{"compound": "Cl1 Co1 Cu1 S1", "space_group": "I212121", "method": "DFT (r2SCAN)", "current spin polarization along the optimal direction [%]": 0.0, "max. AM spin splitting [eV]": 0.00, "mean altermagnetic band splitting [eV]": 0.000, "altermagnetic (AM) stabilisation energy ΔE = min(E_non-AM) − min(EAM) [meV per magnetic atom]": -12.4}
{"compound": "BaCu2Se2", "space_group": "Pnma", "experiment": "volume 21.78 Å³/atom (diffraction)", "method": "r²SCAN+D3", "atomic volume [Å^3/atom]": 21.2}
{"compound": "B1 Bi2 Cs1 S5", "space_group": "C2/m", "system": "NM calculation", "method": "r²SCAN+rVV10", "atomic volume [Å^3/atom]": 26.0}
{"compound": "Na2CdSnS4 (sodium cadmium tin sulfide)", "space_group": "I-4", "method": "DFT (r2SCAN)", "ρ [g cm⁻³]": 3.15, "formation energy with respect to competing phases [meV per atom]": 27, "E_coh [eV per atom]": 3.24}
{"compound": "Li2AgF4", "space_group": "P21/c", "method": "DFT (r2SCAN)", "largest atom-resolved magnetic moment [μB]": 0.47, "Js [T]": 0.00, "energetic preference for ferromagnetism over the lowest-lying alternative ordering [meV per magnetic atom]": -79}
{"compound": "B1 Si1 V1", "space_group": "Cmcm", "method": "DFT-PBE", "ΔEf [eV per atom]": -0.59}
{"compound": "Na3LuSnO5 (sodium lutetium tin oxide)", "space_group": "C2/m", "method": "hybrid DFT (HSE06)", "calculated Eg^dir [eV]": 4.45}
{"compound": "Mn2In4O9 (manganese indium oxide)", "space_group": "Cm", "method": "r²SCAN+U", "atomic volume [Å^3/atom]": 12.2}
{"compound": "RbBiF4 (rubidium bismuth fluoride)", "space_group": "I41md", "method": "hybrid DFT (HSE06)", "calculated Eg^dir [eV]": 6.58}
{"compound": "Sc-Co-Ni-Al compound Sc6Co6Ni16Al", "space_group": "Fm-3m", "method": "a learned potential, on a structure that the potential relaxed and DFT didn't", "V_MLIP (MLIP-relaxed geometry, not DFT-relaxed) [Å^3/atom]": 12.88, "energy of formation ΔEf from a machine-learned interatomic potential at the geometry optimized with that potential rather than DFT [eV per atom]": -0.349, "MLIP energy above competing phases (MLIP-relaxed structure, no DFT relaxation) [meV per atom]": 36}
{"compound": "Ge1 Mn1 Te3", "space_group": "R-3", "method": "DFT-PBE", "atomic volume [Å^3/atom]": 29.2}
{"compound": "Mg-V-Pt compound Mg2VPt3", "space_group": "P4/mmm", "method": "DFT (r2SCAN)", "incompressibility [GPa]": 155}
{"compound": "RbDySe4 (rubidium dysprosium selenide)", "space_group": "P4/nbm", "method": "DFT (r2SCAN)", "ρ [g cm⁻³]": 5.53, "formation energy with respect to competing phases [meV per atom]": 1}
{"compound": "Al2V3O6", "space_group": "C2/m", "method": "r²SCAN+U", "remark": "the magnetic order is undecided", "largest atom-resolved magnetic moment [μB]": 2.07, "Js [T]": 0.00, "energetic preference for ferromagnetism over the lowest-lying alternative ordering [meV per magnetic atom]": -360}
{"compound": "AgFeS2 (silver iron sulfide)", "space_group": "I-42d", "experiment": "AgFeS2 (I-42d): band gap 0.88 eV (nanostructure, optical measurements on nanowire ensembles)", "method": "hybrid DFT (HSE06)", "calculated band gap [eV]": 1.88}
{"compound": "CsNaCo4As4 (cesium sodium cobalt arsenide)", "space_group": "P4/mmm", "method": "PBEsol, from the elastic constants", "polycrystalline longitudinal sound velocity [km s⁻¹]": 3.96, "polycrystalline shear wave velocity vs [km s⁻¹]": 2.25, "Debye characteristic temperature from elastic data [K]": 273}